DFT results

As measured, CuZn (Pm-3m) at ambient pressure has a volume of 12.77 Å³/atom (diffraction). With MACE-MPA-0 (machine-learned potential), we obtain for β-brass (CuZn) (at 4 GPa) a volume of 12.6 Å³ per atom.

With r²SCAN, we obtain for rock-salt caesium bromide [Fm-3m, No. 225] a volume of 49.0 Å³ per atom.

When TiNiSn (F-43m) is measured, the volume is 17.44 Å³/atom (diffraction). With MACE-MPA-0 (machine-learned potential), we obtain for half-Heusler TiNiSn [F-43m] a volume of 17.5 Å³ per atom.

In the lab, unstrained TiN (Fm-3m) shows a volume of 9.51 Å³/atom (diffraction). With MACE-MPA-0 (machine-learned potential), we obtain for rock-salt TiN [Fm-3m] (+1.2% uniaxial strain along [001]) a volume of 9.6 Å³ per atom.

Calculations on B2AsSb [P-4m2, No. 115] ((100) plane strained biaxially by +2%) with PET-OMat-S (machine-learned potential) yield a volume of 16.7 Å³ per atom.

In the lab, WC (P-6m2) shows a volume of 10.32 Å³/atom (diffraction). With PBEsol, we obtain for delta-tungsten monocarbide a volume of 10.3 Å³ per atom.

Calculations on TiNbC [P3m1] with PET-OMAD-S (machine-learned potential) yield a volume of 13.3 Å³ per atom.

With PBEsol, we obtain for Be3ZnSe4 [P-43m, No. 215] a volume of 18.2 Å³ per atom.

With CHGNet 0.3.0 (machine-learned potential), we obtain for InAlN2 [P3m1, No. 156] ((10-10) plane strained biaxially by -3.6%) a volume of 12.8 Å³ per atom.

Calculations on CuAl3 [Cmmm, No. 65] with PBEsol yield a volume of 14.7 Å³ per atom.

Calculations on WMoB [P3m1, No. 156] with r²SCAN yield a volume of 12.9 Å³ per atom.

Experiment gives unstrained NaRhO2 (R-3m) a volume of 10.75 Å³/atom (diffraction). Calculations on O3-NaRhO2 [R-3m, No. 166] ((11-20) plane strained biaxially by +1%) with PBEsol yield a volume of 10.9 Å³ per atom.

With LDA, we obtain for HgZnSe2 [P3m1] a volume of 24.6 Å³ per atom.

With PBEsol, we obtain for ZrAgCuAl [P4mm, No. 99] a volume of 16.1 Å³ per atom.

Measurements on unstrained RuO2 (P42/mnm) find a volume of 10.46 Å³/atom (diffraction). Calculations on RuO2 [P42/mnm] (+3% biaxial strain in the (001) plane) with PET-MAD-S 1.6 (machine-learned potential) yield a volume of 10.8 Å³ per atom.

Calculations on Mg3S2 [R32] with LDA yield a volume of 20.7 Å³ per atom.

Calculations on ScGaN2 [R-3m] with PBEsol yield a volume of 10.3 Å³ per atom.

Calculations on GaInP2 [P3m1, No. 156] with GFN1-xTB (tight binding) yield a volume of 24.1 Å³ per atom.

Calculations on TiWCo6 [P-6m2, No. 187] with PBE yield a volume of 11.5 Å³ per atom.

With PBEsol, we obtain for CoTi3 [P4/mmm, No. 123] a volume of 14.4 Å³ per atom.

Experiment gives NbAs (I41md) a volume of 17.39 Å³/atom (diffraction). With r²SCAN, we obtain for niobium monoarsenide (NbAs) [P63/mmc, No. 194] a volume of 17.8 Å³ per atom.

With optB88-vdW, we obtain for B2 RhAl [Pm-3m] a volume of 13.6 Å³ per atom.

In experiments on Cd (P63/mmc), the volume is 21.59 Å³/atom (diffraction). Calculations on hcp cadmium metal [P63/mmc, No. 194] with PBE yield a volume of 22.4 Å³ per atom.

Calculations on sodium indate (NaInO2) [R-3m, No. 166] ((0001) plane strained biaxially by +1.2%) with LDA yield a volume of 12.2 Å³ per atom.